CaSnTe2 (R-3m) / GW (G0W0@r2SCAN) / calculated min. direct gap: 1.644 eV
Ge2Si (I41/amd) / DFT-r2SCAN / calculated min. direct gap: 0.729 eV
ZnAl2SeTe3 (P1), ε = -2.25% along [001], all other strain components zero / DFT-HSE06 / calculated min. direct gap: 2.530 eV
CaSnWO6 (P312) / DD-RSH-CAM / calculated min. direct gap: 5.662 eV
CaPdAs2O6 (R3) / DFT-HSE06 (remark: doubtful: the cell may not be fully relaxed) / calculated min. direct gap: 2.472 eV
NaIrSe2 (R3m) / DFT-r2SCAN / calculated min. direct gap: 1.048 eV
Al3PAs2 (Imm2), 4 GPa / DFT-PBEsol / calculated min. direct gap: 1.369 eV
MgSnS2 (P63mc) / DFT-HSE06 / calculated min. direct gap: 2.443 eV
Sc2S2Te (Immm), +1.5% isotropic strain within the (100) plane / GW (G0W0@HSE06) / calculated min. direct gap: 2.688 eV
Ga5AlP4Sb2 (Pmm2), -1.5% isotropic strain within the (001) plane / DFT-PBEsol / calculated min. direct gap: 0.322 eV
Ge5SiN8 (F-43m), +1.5% isotropic strain within the (111) plane / DFT-PBEsol / calculated min. direct gap: 1.696 eV
zirconium oxide (Pbca) / HISS / calculated min. direct gap: 6.314 eV; vs measured: ZrO2 (monoclinic, P21/c): smallest direct gap = 5.3 eV (electron energy loss spectroscopy)